Calculated properties

With rev-vdW-DF2, we obtain for CaF2-type NiSi₂ an average volume per atom of 13.4 Å³ per atom. In experiments on it, the volume is 13.17 Å³/atom (diffraction). Calculations on cubic AlZr₃ (Pm3̄m) with rev-vdW-DF2 yield an average volume per atom of 20.7 Å³ per atom. Experiment gives it a volume of 21.18 Å³/atom (diffraction). Calculations on hcp Zn (P6₃/mmc) with rev-vdW-DF2 yield an average volume per atom of 14.9 Å³ per atom. As measured, it has a volume of 15.21 Å³/atom (diffraction). Calculations on B2 AlRh (Pm3̄m) with rev-vdW-DF2 yield an average volume per atom of 13.4 Å³ per atom. With rev-vdW-DF2, we obtain for NbO (Pm-3m) (remark: has imaginary modes) an average volume per atom of 12.5 Å³ per atom. As measured, it has a volume of 12.44 Å³/atom (diffraction). Calculations on CrB-type ScSi with rev-vdW-DF2 yield an average volume per atom of 17.9 Å³ per atom. With rev-vdW-DF2, we obtain for δ-Ni2Al3 (P-3m1) an average volume per atom of 13.7 Å³ per atom. With rev-vdW-DF2, we obtain for orthorhombic Nb₃B₄ (Immm) an average volume per atom of 10.4 Å³ per atom. In the lab, it shows a volume of 10.97 Å³/atom (diffraction). With rev-vdW-DF2, we obtain for orthorhombic V₂P (Pnma) an average volume per atom of 12.6 Å³ per atom. Calculations on orthorhombic Hf₂P (Pnnm) with rev-vdW-DF2 yield an average volume per atom of 18.3 Å³ per atom. Calculations on tetragonal Ti₃Si (P4₂/n) with rev-vdW-DF2 yield an average volume per atom of 16.1 Å³ per atom. Calculations on cubic PdH (Fm3̄m) with rev-vdW-DF2 (remark: has imaginary modes) yield an average volume per atom of 8.7 Å³ per atom. Experimentally, it has a volume of 8.12 Å³/atom (diffraction). Calculations on 3C-SiC with rev-vdW-DF2 yield an average volume per atom of 10.4 Å³ per atom. Measurements on it find a volume of 10.35 Å³/atom (diffraction). With rev-vdW-DF2, we obtain for B2 AlIr (Pm3̄m) an average volume per atom of 13.6 Å³ per atom. With rev-vdW-DF2, we obtain for ε-Ni₃N an average volume per atom of 9.8 Å³ per atom. Calculations on monoclinic Al₄W (Cm) with rev-vdW-DF2 yield an average volume per atom of 16.1 Å³ per atom. With rev-vdW-DF2, we obtain for CoP₃ skutterudite an average volume per atom of 14.4 Å³ per atom. As measured, it has a volume of 14.33 Å³/atom (diffraction). Calculations on cubic AlNi (Pm3̄m) (structure type: CsCl) with RPBE yield an average volume per atom of 12.4 Å³ per atom. When it is measured, the volume is 11.96 Å³/atom (diffraction). Calculations on TiP-type ZrP with rev-vdW-DF2 yield an average volume per atom of 18.5 Å³ per atom. In the lab, ZrP (Fm-3m) shows a volume of 18.30 Å³/atom (diffraction). With r2SCAN, we obtain for cubic Co (Fm3̄m) an average volume per atom of 10.8 Å³ per atom. In the lab, Co (Fm-3m) shows a volume of 11.17 Å³/atom (diffraction). With rev-vdW-DF2, we obtain for Pd6P (P21/c) an average volume per atom of 15.1 Å³ per atom. In the lab, Pd6P (P21/c) shows a volume of 14.72 Å³/atom (diffraction). With rev-vdW-DF2, we obtain for beta-RuP₄ an average volume per atom of 15.7 Å³ per atom. Measurements on RuP4 (P-1) find a volume of 15.44 Å³/atom (diffraction). Calculations on Nb3Si2 (P4/mbm) with rev-vdW-DF2 yield an average volume per atom of 15.9 Å³ per atom. With rev-vdW-DF2, we obtain for hexagonal Pd₂Si an average volume per atom of 14.2 Å³ per atom. When it is measured, the volume is 13.94 Å³/atom (diffraction).